Simulation summary

Formula	Space group	Case	Theory	Remark	Result	measured
BaWS$_4$	I4$_1$/amd	-	HSE06	-	elastic constant C44 8.02 GPa	-
monoclinic HfO$_2$	-	[100] axis strained uniaxially by -3.6%	PET-MAD-S 1.6 (machine-learned potential)	-	energy relative to the unstrained cell 10.61 meV/atom; uniaxial stress, positive in tension -7.789 GPa	-
CdPb$_5$Se$_6$	C2/m	-	HSE06	-	calculated smallest direct gap 1.247 eV	-
weberite-type La$_3$TaO$_7$	Cmcm	[100] axis strained uniaxially by +1%	N12	-	volume 14.7 Å³ per atom	-
Si3Ge5	R3m	-	GFN1-xTB (tight binding)	-	volume 23.3 Å³ per atom	-
AgBaBiS3	P21/m	-	PBEsol	-	calculated band gap 1.11 eV	-
AgCuZnTiSe$_4$	I-4	-	GW (G₀W₀@HSE06)	-	calculated band gap 1.67 eV	-
Pb$_2$Ge$_2$STe$_3$	R3m	under biaxial strain of +1.2% in the (0001) plane	r2SCAN	-	volume 30.0 Å³ per atom	-
HgZnSe2	Cm	at 2 GPa	PBEsol	-	lowest optical phonon at the zone centre (negative if imaginary) 18.05 cm⁻¹	-
Ti$_3$W	Amm2	-	r2SCAN	-	density 8.172 g/cm³; mean distance to the nearest neighbour 2.727 Å; lattice constant a 9.088 Å; lattice constant b 3.115 Å; lattice constant c 4.701 Å; mean distance from the W site to its 14 nearest neighbours 2.941 Å	-
InGaZnO$_4$	R3m	[1-100] axis strained uniaxially by +1.5%	r2SCAN	-	volume 11.7 Å³ per atom	-
SrCa$_3$N$_2$F$_2$	R-3m	-	PET-MAD-S 1.6 (machine-learned potential)	-	volume 16.4 Å³ per atom	-
Li$_4$SrSb$_2$	R-3m	under +4.5% shear between [1-100] and [0001]	LDA	-	calculated band gap 0.38 eV	-
FrFeF$_6$	R-3m	-	HSE03	-	calculated band gap 3.83 eV	-
SrCaZnN$_2$	I4mm	-	r2SCAN	-	mean electron mass 0.37 electron masses	-
WCuAl$_4$	I4/mmm	-	PBEsol	-	elastic constant C33 288.5 GPa; elastic constant C44 80.54 GPa; Drude plasma energy (mean over directions) 4.413 eV; Drude plasma energy (in the basal plane) 4.208 eV; Drude plasma energy (along c) 4.796 eV; resistivity times mean free path, ρλ (mean over directions) 24.02 10⁻¹⁶ Ω m²	-
Ca$_5$Ga	P4/mmm	-	MACE-MPA-0 (machine-learned potential)	-	volume 36.1 Å³ per atom	-
YCr$_2$SiP	I4mm	-	MACE-MPA-0 (machine-learned potential)	not the ground state	energy of formation -0.63 eV per atom	-
WTiSiGe$_3$	Amm2	-	PBEsol	-	longitudinal speed of sound in a polycrystal 6.146 km/s; transverse speed of sound in a polycrystal 3.809 km/s; elastic Debye temperature 509.6 K	-
MnP-type PtGe	Pnma	-	r2SCAN+D3(BJ)-ATM	-	volume 16.3 Å³ per atom	volume = 16.14 Å³/atom (diffraction)
tetragonal SrTiO$_3$	I4/mcm	uniaxial ε_[100] = +2%, ε$_⊥$ = 0	r2SCAN	-	mean distance to the nearest neighbour 2.115 Å; shortest distance from Sr to its first shell of neighbours 2.722 Å; longest distance from Sr to its first shell of neighbours 2.833 Å	-
CeScSi	I4/mmm	-3% biaxial (001) strain at constant perpendicular cell length	HSE06	-	net moment 0.64 μB per atom	-
PbMgBiH	P4/nmm	in the BaMgBiH lattice	SevenNet-l3i5 (machine-learned potential)	-	lowest optical phonon at the zone centre (negative if imaginary) -481.7 cm⁻¹	-
CdHgSTe	R3m	under biaxial strain of -1.2% in the (10-10) plane	Stillinger-Weber (force field)	-	lowest optical phonon at the zone centre (negative if imaginary) 32.40 cm⁻¹	-
SnGe$_5$	Imm2	under biaxial strain of +4.5% in the (010) plane	LDA	without LO-TO splitting	top optical phonon 263 cm⁻¹	-
Ag$_2$AuIn	R3m	in the Ag$_2$ZnIn lattice	HSEsol	-	calculated band gap 0.00 eV	-
rock-salt TiN	Fm-3m	under biaxial strain of -1% in the (111) plane	PBEsol	-	calculated band gap 0.00 eV	unstrained TiN (rock-salt (B1), Fm-3m): band gap = 0 eV (a metal, no gap)
HgZn$_4$Se$_4$Te	Imm2	-	PBEsol+D3(BJ)	-	mean electron mass 0.07 electron masses	-
Al$_5$NAsP$_2$Sb	Cm	-	r2SCAN	-	mean distance from As to its 4 nearest neighbours 2.423 Å; mean distance from P to its 4 nearest neighbours 2.380 Å	-
MgZnSe2	I-42d	-	DD-PBE0	-	calculated band gap 3.10 eV	-
Mg$_6$SeTe$_5$	R3	under biaxial strain of +3% in the (10-10) plane	PBEsol	-	calculated band gap 1.87 eV	-
Ga$_5$In$_3$P$_8$	P3m1	-	GFN1-xTB (tight binding)	-	volume 23.6 Å³ per atom	-